{"compound": "V5Si3", "space_group": "#140", "method": "r²SCAN", "mean atomic volume [Å3/atom]": 12.8, "lab value": "volume = 13.21 Å³/atom (diffraction)"}